Crystal & Space group & Functional & Remark & Result & measured \\
\hline
hexagonal SrPdAg & P$\bar{6}$m2 & r2SCAN meta-GGA & - & heat of formation -0.41 eV per atom & - \\
tetragonal LiCeNS & P4/nmm & r2SCAN+rVV10 & - & density ρ 4.93 g/cm³; energy above the lowest-energy combination of other phases 31 meV/atom; cohesive energy 5.24 eV per atom & - \\
rhombohedral Na$_{2}$Ni$_{3}$S$_{4}$ & R$\bar{3}$m & r2SCAN meta-GGA & - & heat of formation -0.74 eV per atom & - \\
BaSbO3 & R-3 & HSE06 hybrid DFT & - & calculated energy gap 1.55 eV & BaSbO3 (breathing-distorted cubic perovskite, Fm-3m): smallest direct gap = 2.54 eV (powder, 300 K, diffuse reflectance spectroscopy) \\
monoclinic Li$_{2}$Si$_{6}$O$_{13}$ & Cc & r2SCAN+rVV10 & without LO-TO splitting & highest-frequency Γ mode without LO–TO splitting 1261 cm^-1 & - \\
Bi2O2(BO3) & Cmc21 & r2SCAN, from the optical spectrum & - & Drude plasma energy ħω_p 2.19 eV & - \\
monoclinic Na$_{2}$Zn$_{3}$SiAs$_{4}$ & Pm & r2SCAN meta-GGA & - & heat of formation -0.40 eV per atom & - \\
trigonal cesium hexafluorostannate & P$\bar{3}$m1 & HSE06 hybrid DFT & - & calculated E$_{g}$^dir 8.00 eV; density ρ 4.56 g/cm³; energy above the lowest-energy combination of other phases -57 meV/atom & - \\
rhombohedral NaHf$_{3}$P$_{4}$ & R$\bar{3}$m & r2SCAN meta-GGA & - & energy above the lowest-energy combination of other phases 21 meV/atom; electronic density of states at the Fermi level N(E$_{F}$) 0.23 per eV per atom & - \\
rhombohedral Li$_{6}$NI$_{3}$ & R$\bar{3}$ & HSE06+D3 & - & mean atomic volume 19.6 Å^3/atom & - \\
ThSnH & Cmcm & r2SCAN meta-GGA & - & density ρ 9.75 g/cm³; energy above the lowest-energy combination of other phases 49 meV/atom; electronic density of states at the Fermi level N(E$_{F}$) 0.58 per eV per atom & - \\
cubic MgCuGe & F$\bar{4}$3m & r2SCAN, from the optical spectrum & - & Drude plasma energy ħω_p 7.10 eV & - \\